Formula & Space group & System & Theory & Remark & Result & experimental value \\
\hline
TiPdZn2 & Imm2 & - & PBEsol & - & density of states N(E) averaged over approximately EF ± 0.4 eV 0.482 states/eV per atom & - \\
Mg4Zn2S4TeSe & Cm, No. 8 & under +3% shear between [001] and [010] & M06-HF & - & theoretical smallest valence-to-conduction band gap at the same k-point 7.846 eV & - \\
chalcopyrite AgTlSe2 & I-42d & - & HSE06 & - & mean atomic volume 29.3 Å^3/atom & AgTlSe2 (P-31m): volume 28.01 Å³/atom (diffraction) \\
Au3Zn2 & I4/mmm, No. 139 & - & PBEsol & without LO-TO splitting & top zone-centre optical mode 173 1/cm & - \\
CoCuAg8 & Cmmm, No. 65 & in the CoCuPt8 lattice & PBEsol & - & lowest optical phonon frequency at Γ (imaginary shown as negative) 87.39 1/cm & - \\
Ca3MgAsSe2Cl & Immm, No. 71 & - & PET-OMAD-S (machine-learned potential) & - & formation energy -1.66 eV per atom & - \\
Sn3NO4F3 & R3, No. 146 & - & PBEsol & - & elastic modulus C33 36.16 GPa; elastic modulus C44 2.37 GPa; ν (Hill average) 0.351; polycrystalline longitudinal elastic wave velocity vl 2.088 km/s; polycrystalline transverse sound velocity 1.002 km/s; Debye characteristic temperature from elastic data 129.5 K & - \\
Nb4MoAl & P4/mmm, No. 123 & - & PBEsol & - & incompressibility 188 GPa & - \\